DFT results

Experimentally, unstrained LiOH (P4/nmm) has a volume of 9.08 Å³/atom (diffraction). r2SCAN+D4 gives LiOH (lithium hydroxide) (space group P4/nmm) (under biaxial strain of -1% in the (001) plane) a volume of 8.4 Å³/atom.
DFT-PBEsol predicts that In₃GaAl₃P₇ (space group Cm) (at the lattice parameters of In₃GaAl₃As₇) has an electron effective mass of 0.07 m_e.
DFT-PBEsol predicts that an isolated sheet of Cr₂F₃Cl₃ (+1.6% in-plane uniaxial strain perpendicular to the shortest lattice vector) has a magnetic moment of 0.75 μB/atom.
SevenNet-0 (machine-learned potential) predicts that In₃Ga₂P₃As₂ (space group R3m) (2 GPa) has a lowest optical phonon at the zone centre (negative if imaginary) of 35.62 cm⁻¹.
DFT-PBEsol predicts that antifluorite K2Se (space group Fm-3m) (+1.5% biaxial strain in the (001) plane) has a lowest optical phonon at the zone centre (negative if imaginary) of 115.2 cm⁻¹, a mean electronic relative permittivity of 3.359, a long-wavelength refractive index (mean over directions) of 1.833 and a birefringence (extraordinary less ordinary index) of 0.000.
PBE+D3 predicts that ordered Sb₂S₁.₅Te₁.₅ (space group Cm) has a volume of 29.0 Å³/atom.
Experiment gives La2O3 (P-3m1) a = 3.937, c = 6.132 Å (P-3m1 lanthanum oxide, powder XRD) and a density of 6.58 g/cm³. DFT-r2SCAN gives hexagonal lanthana (space group P3̄m1) a lattice constant a of 3.931 Å, a lattice constant c of 6.120 Å, a density of 6.606 g/cm³, a mean distance to the nearest neighbour of 2.435 Å, a shortest distance from La to its first shell of neighbours of 2.363 Å and a longest distance from La to its first shell of neighbours of 2.724 Å.
DFT-PBE predicts that Mn3Se2Te (space group P3m1) has a density of states within about 0.4 eV of the Fermi level of 0.684 states/eV per atom, a spin polarisation near the Fermi level of 4.45 % and a largest spin moment on one atom of 3.942 μB.
DFT-PBEsol predicts that ordered Al₀.₇₅Ga₀.₂₅P (space group P4̄3m) (-1.5% uniaxial deformation along [001]) (remark: without LO-TO splitting) has a highest zone-center phonon of 437 cm-1.
PET-OMat-S (machine-learned potential) predicts that 2H-copper indium oxide has a lowest optical phonon at the zone centre (negative if imaginary) of 45.79 cm⁻¹.
PBE+U gives MgSeO₄ (magnesium selenate) (space group Cmcm) a volume of 12.8 Å³/atom.
DFT-PBE predicts that Os₃NiSb₃As₅ (space group Pm) has a volume of 19.0 Å³/atom.
DFT (LDA) predicts that GeVCSn (space group R3m) has a density of states within about 0.2 eV of the Fermi level of 0.603 states/eV per atom and a mean Fermi velocity of 5.058 10⁵ m/s.
MACE-MPA-0+D3(BJ) (machine-learned potential) predicts that 1T-hafnium disulphide (space group P3̄m1) (+1% uniaxial deformation along [11̄00]) has an energy relative to the unstrained cell of 0.952 meV/atom and a uniaxial stress, positive in tension of 1.412 GPa.
DFT (LDA) gives ordered In₀.₅Ga₁.₅O₃ (space group Cm) (-3% biaxial (010) strain at constant perpendicular cell length) (remark: doubtful) a hole mass (harmonic mean over directions) of 1.340 m_e.
DFT-PBE gives HfSiO₄ (hafnium orthosilicate) (space group Cmmm) (under biaxial strain of +1.2% in the (001) plane) a longest distance from Hf to its first shell of neighbours of 2.147 Å and a strain normal to the (001) plane of -0.738 %.
HSE06@PBE predicts that a sheet of Sn3Se5S (+1% biaxial strain in its plane) (remark: doubtful) has an ionization potential of 6.56 eV.
DFT-PBE gives AuCuSn₈ (space group C222) (under biaxial strain of +1% in the (001) plane) a volume of 25.7 Å³/atom.
DFT-PBE predicts that TaTiCN (space group P3m1) (on the lattice of TaMoCN) has a mean distance to the nearest neighbour of 2.210 Å and a mean distance from the Ti site to its 6 nearest neighbours of 2.198 Å.
DFT-PBEsol predicts that Hf₂AuCuSi₄ (space group P4̄m2) (under biaxial strain of +0.8% in the (110) plane) has a strain normal to the (110) plane of -0.431 %.
DFT-PBEsol gives an isolated sheet of TaPtS₃Se (in-plane strain: +1%, biaxial) a mean distance to the nearest neighbour of 2.421 Å, a height between the outermost atoms of 3.200 Å, a shortest distance from Ta to its first shell of neighbours of 2.330 Å and a longest distance from Ta to its first shell of neighbours of 3.011 Å.
MACE-MPA-0 (machine-learned potential) predicts that Cd2SSe (space group P3m1) (-1.5% biaxial strain in the (11-20) plane) has a lowest optical phonon at the zone centre (negative if imaginary) of 35.90 cm⁻¹.
GW (G0W0@PBE) gives CdZrCSe (space group P3m1) a calculated smallest direct gap of 1.487 eV.
DFT-PBEsol predicts that PdNiGe₂ (space group Pmn2₁) has a volume of 14.6 Å³/atom.
In the lab, unstrained TiO2 (tetragonal) shows a static permittivity of 100 (at 1 MHz). DFT-PBE gives TiO₂ (titania) (space group Pca2₁) (at the lattice parameters of ZrO₂) a static dielectric constant of 65.0.
SevenNet-l3i5 (machine-learned potential) gives Pb2TiSnO6 (space group Pmm2) a lowest optical phonon at the zone centre (negative if imaginary) of -64.72 cm⁻¹.
DFT-PBEsol gives RbAu₃BrICl₂ (space group P4/mmm) (remark: doubtful) a lattice constant c of 6.850 Å.
DFT-PBE gives ordered Ge₁.₅Si₁.₅N₄ (space group P6̄) (under biaxial strain of -1% in the (0001) plane) (remark: without LO-TO splitting) a highest zone-center phonon of 979 cm-1.
DFT-PBEsol predicts that TiCuAl (space group I4mm) (at the lattice parameters of NiCuAl) has a mean distance to the nearest neighbour of 2.431 Å and a mean distance from the Ti site to its 14 nearest neighbours of 2.659 Å.
DFT-PBEsol predicts that FePtMn₂ (space group F4̄3m) has a calculated band gap of 0.00 eV.
PET-MAD-S 1.6 (machine-learned potential) predicts that Ge₄WSiO₈ (space group P2/m) has a volume of 13.2 Å³/atom.
PET-OMat-S (machine-learned potential) gives Cu₂ZnSnS₄ (copper zinc tin sulfide) (space group I4̄) (-2.4% biaxial (001) strain at constant perpendicular cell length) an energy relative to the unstrained cell of 11.35 meV/atom and a mean in-plane stress, positive in tension of -3.954 GPa.